AsFe₂PSe₆ (Cm), 2D form, 1-layer-thick film | optB88-vdW (remark: doubtful) | ionization energy 5.34 eV
Al₆Co₂Ni (P3̄1m) | AM05 (remark: doubtful: it includes the strain energy of another functional's geometry) | heat of formation -0.23 eV/atom
InSbTe₃ (R3m) | PBE+D3(BJ) | a 4.263 Å | cell length c 29.08 Å | calculated density 6.742 g cm⁻³ | mean distance to the closest neighbouring atom 2.977 Å | mean interlayer d-spacing 9.692 Å
Ga3P2N (Cmc21) | HSE06@PBE | computed band gap 2.41 eV
C₃GeSi₄ (P4̄3m), substitutional N on the C site (NC), substituted fraction x = 1/12 | GGA-PBEsol | ΔE_sub -1.29 eV
GaLuO₃ (R3c) | GGA-PBEsol | static dielectric constant 15.4
Ga2NP (R3m), (11-20) surface, 3.6 Å film | GGA-PBE | EA 3.42 eV
Mo₃S₈W (Imm2), substitutional Bi on the Mo site (BiMo) (site 1 of 2), substituted fraction x = 1/6 | r2SCAN+D3(BJ) | ΔE_sub 6.71 eV
Ta2O5 (Pmmn), (010) surface, 6.6 Å film | optB86b-vdW | EA 3.87 eV; vs experimental value: Ta2O5 (phase not stated): electron affinity 3.3 eV
Mo₃SSe₂Te₃, 2D form | rSCAN (remark: doubtful: the cell and its end members may not have kept one structure) | E_mix (reference: MoSeTe and MoSTe sheets of the same type) -3.333 meV atom⁻¹
Cs4PF (Pmn21), (100) surface, 11.4 Å film | WC (remark: doubtful) | E_vac − E_F 0.78 eV
AsAuNa₂ (Cmcm) | optB88-vdW | cell volume per atom 22.8 Å³ per atom
Rh3Si2, (0001) film, about 10 Å thick, with Pt for the outermost Rh | rSCAN | D(E) averaged from about 0.2 eV below to about 0.2 eV above E_F 0.260 states/eV per atom
lithium niobite (LiNbO₂) | DFT-LDA | cell volume per atom 9.1 Å³ per atom; vs experimental value: volume 9.66 Å³/atom (diffraction)
tetragonal strontium magnesium molybdenum oxide | HSE06@PBE | computed widest band gap in the vicinity of the Fermi level 4.013 eV | computed energy gap between occupied and unoccupied states 4.013 eV; vs experimental value: band gap 2.7 eV (powder, diffuse reflectance)
O₆Sr₂TaTi (P4/mmm), substitutional Sn on the Ti site (SnTi), substituted fraction x = 1/4 | GGA-PBE | ΔE_sub 5.56 eV